Co4NiAl5 (P4/m)
functional: DFT-PBE
lattice constant a: 6.418 Å
lattice constant c: 2.862 Å
density: 6.048 g/cm³
mean distance to the nearest neighbour: 2.478 Å
shortest distance from Al to its first shell of neighbours: 2.473 Å
longest distance from Al to its first shell of neighbours: 2.906 Å

monoclinic Pd2Ni2GeSi3 (#6), (001)-plane biaxial strain: -1%
functional: DFT-PBEsol
longest distance from Ge to its first shell of neighbours: 2.529 Å
strain normal to the (001) plane: 1.114 %

rhombohedral ordered Ga0.5Al1.5O3 (#148), R-3 configuration, 50% heteroatomic pairs
functional: MACE-MPA-0+D3(BJ) (machine-learned potential)
volume: 8.9 Å³ per atom

monoclinic Cd6S5Se (#8)
functional: MACE-MPA-0 (machine-learned potential)
formation energy: -0.65 eV per atom

WMoS4 (P-6m2)
functional: LDA+SOC
hole mass (harmonic mean over directions): 0.671 m_e

trigonal ordered MoS1.5Se0.5 (#156), uniaxially strained by -0.5% along [11-20]
functional: HSE06@PBE
theoretical band gap: 1.17 eV
experiment: MoS1.5Se0.5 (alloy, P63/mmc): optical gap 1.79 eV (1 layer, photoluminescence)

MnNbI6 (P-31m)
functional: r2SCAN+rVV10
magnetic moment: 0.50 μB per atom

hexagonal Ca3BAsO3 (#194)
functional: DFT-PBE
remark: without LO-TO splitting
highest zone-center phonon: 1255 cm⁻¹

LaScTa2O8 (P2)
functional: DFT (r2SCAN)
density: 7.256 g/cm³
mean distance to the nearest neighbour: 1.980 Å
lattice constant a: 5.109 Å
lattice constant b: 5.722 Å
lattice constant c: 5.290 Å
β of the conventional cell: 94.32 °

LiSbO3 (R-3)
functional: MACE-MPA-0 (machine-learned potential)
volume: 11.8 Å³ per atom
experiment: LiSbO3 (Pnna): volume 10.78 Å³/atom (diffraction)

trigonal Ag5SnPbO6 (#149)
functional: DFT (r2SCAN)
density of states within about 0.4 eV of the Fermi level: 0.116 states/eV per atom

ordered W0.5Mo0.5Se2, two-dimensional structure
functional: rev-vdW-DF2
electron affinity: 3.73 eV